DFT results

LiCu2Au8 [C2/m, #12]
functional: r2SCAN+rVV10
volume: 15.9 Å³/atom

LiTaSe3 [C2, #5]
functional: r2SCAN+rVV10
volume: 22.6 Å³/atom

AgCu2SbS4 [I-42m, #121]
functional: r2SCANh
volume: 20.8 Å³/atom

Sr3Zn2P4 [C2/m, #12]
functional: r2SCAN+rVV10
volume: 22.6 Å³/atom

Cu2TeSe2 [C2/m]
functional: DFT-PBEsol
volume: 19.7 Å³/atom

Fe7Co [Im-3m, #229]
functional: DFT-r2SCAN
volume: 11.6 Å³/atom

Pd3Ag5 [R-3m, #166]
functional: rev-vdW-DF2
volume: 16.3 Å³/atom

ordered Mg0.25Cd0.25Zn0.5Te [I-4, #82]
functional: DFT-HSE06
volume: 31.7 Å³/atom

Ti4ZnN2 [P6_3/mmc, #194]
functional: DFT-r2SCAN
volume: 12.8 Å³/atom

KLaTe2 [R-3m]
functional: DFT-r2SCAN
volume: 39.3 Å³/atom
experiment: volume = 38.36 Å³/atom (diffraction)

Tb4C2N [C2/m, #12]
functional: DFT-r2SCAN
volume: 18.8 Å³/atom

SrGaP [Pnma, #62]
functional: DFT-r2SCAN
volume: 24.3 Å³/atom

C14 YRu2
functional: DFT-r2SCAN
volume: 17.6 Å³/atom

lammerite (Cu3(AsO4)2)
functional: r2SCAN+U
volume: 11.4 Å³/atom
experiment: volume = 11.37 Å³/atom (diffraction)

HfRh [Pm-3m]
functional: DFT-r2SCAN
volume: 17.1 Å³/atom
experiment: volume = 16.80 Å³/atom (diffraction)

KSbSe2 [P-1]
functional: r2SCAN+rVV10
volume: 30.2 Å³/atom
experiment: volume = 30.48 Å³/atom (diffraction)

PbS [Pnma, #62]
functional: r2SCAN+rVV10
volume: 26.2 Å³/atom
experiment: PbS (Fm-3m): volume = 26.15 Å³/atom (diffraction)

zeta-Ta4C3 [R-3m, #166], non-spin-polarized
functional: DFT-r2SCAN
volume: 12.3 Å³/atom

Ta2Fe3Ga [P6_3/mmc, #194]
functional: DFT-r2SCAN
volume: 13.7 Å³/atom

Ca3SnTe4 [P4/mmm, #123]
functional: r2SCAN+rVV10
volume: 32.0 Å³/atom

Sc3VO [P4/mmm, #123]
functional: DFT-r2SCAN
volume: 17.6 Å³/atom

CuHg2BSe4 [I-4]
functional: DFT-r2SCAN
volume: 22.4 Å³/atom

AgZn5 [P-62m]
functional: DFT-PBEsol
volume: 14.3 Å³/atom

CdGaPS [R3m, #160]
functional: HSE06+D3
volume: 21.8 Å³/atom

SrPt6P2 [Pa-3, #205]
functional: DFT-r2SCAN
volume: 17.2 Å³/atom
experiment: volume = 16.90 Å³/atom (296 K, diffraction)

CaLaMgTaO6 [P21]
functional: DFT-r2SCAN
volume: 12.3 Å³/atom

Nb2Te [C2/m, #12]
functional: DFT-r2SCAN
volume: 22.2 Å³/atom

VFe [Fd-3m, #227]
functional: DFT-r2SCAN
volume: 12.9 Å³/atom
experiment: VFe (Pm-3m): volume = 12.32 Å³/atom (diffraction)

KNaO [P4/nmm, #129]
functional: DFT-r2SCAN
volume: 16.1 Å³/atom

Cr2AlB2 MAB phase
functional: DFT-r2SCAN
volume: 9.4 Å³/atom

Sc2SeS2 [Immm, #71]
functional: DFT-HSE06
volume: 22.8 Å³/atom

CaAuIn [Pnma, #62]
functional: DFT-r2SCAN
volume: 23.9 Å³/atom
experiment: volume = 23.72 Å³/atom (diffraction)